According to HSE06+D3, C$_6$H$_5$NO$_3$ in P2$_1$/m, monoclinic (under 2 GPa pressure) has a computed E$_g$ (direct) of 3.920 eV and a m$_h$* (harmonic average over directions) of 1.755 m_e.

At the r²SCAN level, C$_7$H$_5$As in Pc, monoclinic shows a computed E$_g$ (direct) of 3.018 eV.

According to r²SCAN+D3(BJ), C$_6$H$_6$ in Pbca, orthorhombic (+2.25% biaxial strain in (010), no Poisson relaxation) has a computed E$_g$ (direct) of 4.755 eV. As measured, unstrained C6H6 (Pbca) has an optical gap of 4.7 eV (lowest singlet exciton).

According to HSE06, K$_2$SI$_3$Br$_3$ in Fmm2, orthorhombic (under biaxial strain of +1.6% in the (001) plane) has a computed E$_g$ (direct) of 1.863 eV.

According to HSEsol, Mg2C3 in Pnnm has a computed E$_g$ (direct) of 3.476 eV.

At the LDA level, MgGeP$_2$ in I$\bar{4}$2d, tetragonal (under 3 GPa pressure) shows a computed E$_g$ (direct) of 1.105 eV. Experiment gives MgGeP2 (sphalerite, F-43m) at ambient pressure a band gap of 2.0 eV.

According to HSE06, Cs$_6$H$_2$ClF$_3$ in Cm, monoclinic has a computed E$_g$ (direct) of 4.244 eV, a modulus of rigidity (Hill average) of 7.49 GPa, an aggregate Young's modulus Y (VRH) of 19.13 GPa, a polycrystalline Poisson's ratio ν (Hill average) of 0.276, a polycrystalline P-wave velocity of 2.504 km s⁻¹ and an aggregate shear-wave velocity V$_S$ of 1.392 km s⁻¹.

At the GW (G₀W₀@HSE06) level, PbSnMgTe$_3$ in Imm2, orthorhombic (+3% biaxial strain in (100), no Poisson relaxation) shows a computed E$_g$ (direct) of 1.419 eV.

According to PBEsol, In4AlP3As2 in Imm2 has a computed E$_g$ (direct) of 0.401 eV.

According to DD-r²SCANH, C$_4$H$_{12}$CdI$_2$N$_4$Se$_4$ in Fdd2, orthorhombic has a computed E$_g$ (direct) of 4.163 eV.

According to evGW@r²SCAN, ZnSnAsP in I212121 (+1.2% uniaxial strain along [100]) has a computed E$_g$ (direct) of 1.123 eV.

According to BEEF-vdW, In4SnSe4 in Pa-3 has a computed E$_g$ (direct) of 0.726 eV. As measured, it has a band gap of 1.6 eV (powder, diffuse reflectance UV-visible spectroscopy).

At the GW (G₀W₀@r²SCAN) level, Cs$_3$SF in Pm$\bar{3}$m, cubic shows a computed E$_g$ (direct) of 3.799 eV.

According to rVV10, CI$_3$F in Pnma, orthorhombic (under 3 GPa pressure) has a computed E$_g$ (direct) of 1.462 eV.

At the MN12-SX level, rocksaline MgWN$_2$ (under biaxial strain of +1% in the (0001) plane) shows a computed E$_g$ (direct) of 2.494 eV.

At the r²SCAN level, rhombohedral ZnB2GeO6 in R-3 shows a computed E$_g$ (direct) of 4.902 eV.